Calculated properties

CuSe [F-43m]
functional: r2SCAN
elastic constant C44: 18.29 GPa
Poisson's ratio from the Hill-averaged bulk and shear moduli: 0.429
longitudinal wave velocity of the polycrystalline aggregate: 3.970 km s⁻¹
isotropic aggregate VS: 1.402 km s⁻¹
Debye temperature derived from elastic moduli: 174.1 K

6H-ZnS [P63mc]
functional: Stillinger-Weber (force field)
elastic constant C44: 20.55 GPa
Poisson's ratio from the Hill-averaged bulk and shear moduli: 0.372
longitudinal wave velocity of the polycrystalline aggregate: 5.161 km s⁻¹
isotropic aggregate VS: 2.327 km s⁻¹
Debye temperature derived from elastic moduli: 289.1 K
experimental value: ZnS (cubic, F-43m): Debye temperature = 315 K (300 K); ZnS (phase not stated): Poisson's ratio = 0.29; ZnS (sphalerite, F-43m): longitudinal speed of sound = 5.38 km/s (isotropic polycrystal average), transverse speed of sound = 2.56 km/s (mean value for mineral)

TlNb4O5F [P4/mmm]
functional: SevenNet-l3i5 (machine-learned potential)
elastic constant C44: 31.71 GPa
Poisson's ratio from the Hill-averaged bulk and shear moduli: 0.281
longitudinal wave velocity of the polycrystalline aggregate: 5.219 km s⁻¹
isotropic aggregate VS: 2.880 km s⁻¹
Debye temperature derived from elastic moduli: 396.4 K

YBr [P3̄m1], lattice parameters set to YI values
functional: rVV10
elastic constant C44: 1.25 GPa

CdHgTe2 [P-4m2]
functional: PBE
remark: doubtful
elastic constant C44: 16.23 GPa
Poisson's ratio from the Hill-averaged bulk and shear moduli: 0.348
longitudinal wave velocity of the polycrystalline aggregate: 2.802 km s⁻¹
isotropic aggregate VS: 1.354 km s⁻¹
Debye temperature derived from elastic moduli: 135.8 K

Zn3H4O5 [P-3m1]
functional: MACE-MPA-0+D3(BJ) (machine-learned potential)
elastic constant C44: 20.53 GPa
Poisson's ratio from the Hill-averaged bulk and shear moduli: 0.316

Ti [P6/mmm]
functional: GFN1-xTB (tight binding)
elastic constant C44: 21.59 GPa
Poisson's ratio from the Hill-averaged bulk and shear moduli: 0.369
longitudinal wave velocity of the polycrystalline aggregate: 6.779 km s⁻¹
isotropic aggregate VS: 3.092 km s⁻¹
Debye temperature derived from elastic moduli: 394.4 K
experimental value: C44 = 70.5 GPa (300 K, measured polycrystal stiffness); Ti (P63/mmc): longitudinal speed of sound = 6000 m/s (293 K), transverse speed of sound = 3182 m/s (293 K); Ti (hcp, P63/mmc): Debye temperature = 426 K (0 K, calorimetric); Ti (α hcp, P63/mmc): Poisson's ratio = 0.32

Mg₅S₄Te [I4̄m2]
functional: PET-OMat-S (machine-learned potential)
elastic constant C44: 22.38 GPa
Poisson's ratio from the Hill-averaged bulk and shear moduli: 0.341
longitudinal wave velocity of the polycrystalline aggregate: 5.367 km s⁻¹
isotropic aggregate VS: 2.639 km s⁻¹
Debye temperature derived from elastic moduli: 301.4 K

SbGa₃O₆ [R3]
functional: SevenNet-l3i5+D3(BJ) (machine-learned potential)
elastic constant C44: 55.59 GPa
Poisson's ratio from the Hill-averaged bulk and shear moduli: 0.327
longitudinal wave velocity of the polycrystalline aggregate: 6.061 km s⁻¹
isotropic aggregate VS: 3.071 km s⁻¹
Debye temperature derived from elastic moduli: 460.4 K

In₂RuFeO₆ [R3]
functional: MACE-MPA-0 (machine-learned potential)
elastic constant C44: 49.21 GPa

HfNbCN [P3m1]
functional: PET-OMat-S (machine-learned potential)
elastic constant C44: 94.06 GPa
Poisson's ratio from the Hill-averaged bulk and shear moduli: 0.274
longitudinal wave velocity of the polycrystalline aggregate: 6.354 km s⁻¹
isotropic aggregate VS: 3.548 km s⁻¹
Debye temperature derived from elastic moduli: 519.5 K

Mg₂Cd₂HgS₅ [P3m1]
functional: PET-OMat-S (machine-learned potential)
elastic constant C44: 16.96 GPa

TiSSe [P3m1], lattice parameters set to HfSSe values
functional: PBE+D3(BJ)
elastic constant C44: 8.83 GPa

CoCuIn₃ [P3m1]
functional: MACE-MPA-0 (machine-learned potential)
elastic constant C44: 38.16 GPa
Poisson's ratio from the Hill-averaged bulk and shear moduli: 0.309
longitudinal wave velocity of the polycrystalline aggregate: 4.065 km s⁻¹
isotropic aggregate VS: 2.136 km s⁻¹
Debye temperature derived from elastic moduli: 268.2 K

BiSbSe₂Te [R3m]
functional: PET-MAD-S 1.6+D3(BJ) (machine-learned potential)
elastic constant C44: 20.50 GPa
Poisson's ratio from the Hill-averaged bulk and shear moduli: 0.276

Al2PAs [R3m]
functional: GFN1-xTB (tight binding)
elastic constant C44: 29.45 GPa
Poisson's ratio from the Hill-averaged bulk and shear moduli: 0.290
Vickers hardness predicted by an empirical model: 5.070 GPa
longitudinal wave velocity of the polycrystalline aggregate: 6.057 km s⁻¹
isotropic aggregate VS: 3.294 km s⁻¹
Debye temperature derived from elastic moduli: 393.8 K

ZrSiGe₂ [P3m1]
functional: PET-OMat-S (machine-learned potential)
elastic constant C44: 44.62 GPa
Poisson's ratio from the Hill-averaged bulk and shear moduli: 0.390

SnGe [P63mc]
functional: GFN1-xTB (tight binding)
elastic constant C44: 19.27 GPa
Poisson's ratio from the Hill-averaged bulk and shear moduli: 0.336
Vickers hardness predicted by an empirical model: 3.620 GPa
longitudinal wave velocity of the polycrystalline aggregate: 4.154 km s⁻¹
isotropic aggregate VS: 2.066 km s⁻¹
Debye temperature derived from elastic moduli: 226.5 K

Sn7C3Ge4 [R3m]
functional: PET-MAD-S 1.6 (machine-learned potential)
elastic constant C44: 27.41 GPa
Poisson's ratio from the Hill-averaged bulk and shear moduli: 0.283
Vickers hardness predicted by an empirical model: 5.130 GPa
longitudinal wave velocity of the polycrystalline aggregate: 4.322 km s⁻¹
isotropic aggregate VS: 2.379 km s⁻¹
Debye temperature derived from elastic moduli: 278.1 K

InGaSSe [P-6m2]
functional: MACE-MPA-0+D3(BJ) (machine-learned potential)
elastic constant C44: 10.00 GPa
Poisson's ratio from the Hill-averaged bulk and shear moduli: 0.262

Ge7C [P3m1]
functional: PET-OMat-S (machine-learned potential)
elastic constant C44: 40.45 GPa
Poisson's ratio from the Hill-averaged bulk and shear moduli: 0.229
Vickers hardness predicted by an empirical model: 6.587 GPa
longitudinal wave velocity of the polycrystalline aggregate: 4.899 km s⁻¹
isotropic aggregate VS: 2.904 km s⁻¹
Debye temperature derived from elastic moduli: 347.7 K

face-centered tetragonal In
functional: PBE+D3(BJ)
elastic constant C44: 12.07 GPa
experimental value: C44 = 6.6 GPa (tetragonal)

LuH₂ [Fm3̄m], lattice parameters set to LaH₂ values
functional: PBEsol
elastic constant C44: 26.70 GPa
orientationally averaged unscreened plasma frequency: 4.233 eV
direction-averaged ρλ: 17.42 10⁻¹⁶ Ω m²
Poisson's ratio from the Hill-averaged bulk and shear moduli: -0.065
longitudinal wave velocity of the polycrystalline aggregate: 2.799 km s⁻¹
isotropic aggregate VS: 2.038 km s⁻¹

Mg₂SSe [P3m1]
functional: MACE-MPA-0 (machine-learned potential)
elastic constant C44: 17.42 GPa
Poisson's ratio from the Hill-averaged bulk and shear moduli: 0.345
longitudinal wave velocity of the polycrystalline aggregate: 5.205 km s⁻¹
isotropic aggregate VS: 2.529 km s⁻¹
Debye temperature derived from elastic moduli: 288.7 K